Calculated properties

- FeNi3 (Pmmm): SCAN density of states within about 0.2 eV of the Fermi energy 0.686 states/eV per atom, mean Fermi velocity ⟨v_F⟩ 4.072 10⁵ m/s, degree of spin polarisation around E_F -61.01 %, maximum atom-resolved spin moment 2.984 μB; vs experiment: FeNi3 (phase not stated): ordered moment 2.97 μB (for Fe, ordered alloy, order about 0.9 assumed, neutron diffraction)
- Cd3S2Te (P3m1): Stillinger-Weber (force field) second-order elastic constant C44 28.98 GPa, Poisson's ratio from the Hill-averaged bulk and shear moduli 0.261, longitudinal sound velocity v_l (polycrystalline) 4.193 km s⁻¹, polycrystalline shear wave velocity 2.383 km s⁻¹, Debye characteristic temperature from elastic data 261.0 K
- cinnabar-type HgSe (P3221): DFT-LDA (remark: without LO-TO splitting) highest optical phonon frequency at Γ 198 cm-1; vs experiment: HgSe (F-43m): highest zone-centre phonon 133 cm⁻¹ (90 K, Raman scattering)
- InBP2 (P3m1): r2SCAN meta-GGA density of states within about 0.4 eV of the Fermi energy 0.072 states/eV per atom